Computed values

Task: estimate the DFT-PBE result for MnMoGe2 in P2_1, #4 (-2% biaxial strain parallel to (001)).
Answer: magnetic moment per atom 0.6 μB per atom

Q: What does DFT-PBE give for PFeO3 in P4mm, #99 (at 5 GPa)?
A: The magnetic moment per atom is 1.0 μB per atom.

In the lab, Fe0.2Co0.8 (alloy) shows a saturation moment per atom of 1.95 μB.
Task: estimate the WC result for FeCo4 in C2/m.
Answer: magnetic moment per atom 1.8 μB per atom

Q: What does vdW-DF give for FeMnSSe in R3m, #160?
A: The magnetic moment per atom is 1.2 μB per atom.

Task: estimate the DFT-PBE result for Li3FeF6 in R-3, #148.
Answer: magnetic moment per atom 0.5 μB per atom

Q: What does DFT-PBEsol give for SmLaRh2Ni2 in Imm2?
A: The magnetic moment per atom is 0.9 μB per atom.

In experiments on Ni0.75Au0.25 (alloy, Fm-3m), the saturation moment per atom is 0.32 μB (quenched solid solution, from saturation magnetisation extrapolated to 0 K).
Q: What does DFT-PBEsol give for L12 Ni3Au (remark: doubtful)?
A: The magnetic moment per atom is 0.4 μB per atom.

Q: What does PBE+U give for RuCo5O8 in Cm, #8?
A: The magnetic moment per atom is 0.1 μB per atom.

Task: estimate the DFT (r2SCAN) result for Na2CuNiF6 in P4mm, #99.
Answer: magnetic moment per atom 0.0 μB per atom

Q: What does DFT-PBE give for CrF2 in P2_1/c, #14 (+0.75% axial strain in the [100] direction)?
A: The magnetic moment per atom is 1.3 μB per atom.

Task: estimate the DFT-PBEsol result for Mn3Fe3Ni4 in P4/mmm, #123 (+1.2% axial strain in the [110] direction) (remark: doubtful).
Answer: magnetic moment per atom 1.0 μB per atom

Q: What does DFT-PBE give for Na2MnCl4 in Pbam, #55 (collinear AFM, moments changing sign from one (010) plane to the next)?
A: The magnetic moment per atom is 0.0 μB per atom.

Task: estimate the DFT (LDA) result for Ca2FeCoO6 in Fm-3m, #225 (with the lattice vectors of Sr2FeCoO6).
Answer: magnetic moment per atom 0.5 μB per atom

Q: What does DFT (r2SCAN) give for Ag6FeO4 in P63mc?
A: The magnetic moment per atom is 0.0 μB per atom.

Task: estimate the DFT-PBEsol result for Fe3CoNi8 in P2/m, #10 (+3% biaxial strain parallel to (010)).
Answer: magnetic moment per atom 1.2 μB per atom

Task: estimate the DFT-PBEsol result for LaMnRuSi2 in I-4m2, #119 (uniaxial ε_[100] = +3%, ε_⊥ = 0).
Answer: magnetic moment per atom 0.5 μB per atom

Q: What does DFT-PBEsol give for MnFe3 in P4/mmm, #123?
A: The magnetic moment per atom is 1.8 μB per atom.

Q: What does PBEsol+U give for CdCoF4 in Cmmm, #65 (collinear AFM, moments changing sign from one (001) plane to the next)?
A: The magnetic moment per atom is 0.0 μB per atom.

Q: What does DFT-PBEsol give for MnCoAgSn in F-43m, #216?
A: The magnetic moment per atom is 1.1 μB per atom.

Task: estimate the AM05 result for Ti2NbVS8 in Pmmm, #47.
Answer: magnetic moment per atom 0.0 μB per atom

Q: What does DFT-PBE give for TaW2ReSe8 in Pmm2 (+1.6% uniaxial strain along [001])?
A: The magnetic moment per atom is 0.0 μB per atom.

Task: estimate the DFT (LDA) result for MoVS3Se in P3m1, #156 (-2.4% biaxial strain parallel to (0001)).
Answer: magnetic moment per atom 0.0 μB per atom

Experimentally, SrRuO3 (orthorhombic perovskite, Pnma) has a saturation moment per atom of 0.32 μB (single crystal, magnetization).
Task: estimate the DFT-PBE result for SrRuO3 in I4/mcm.
Answer: magnetic moment per atom 0.4 μB per atom

Task: estimate the optB88-vdW result for InScMn2O6 in P-3m1 (spins alternating (0001) planes).
Answer: magnetic moment per atom 0.0 μB per atom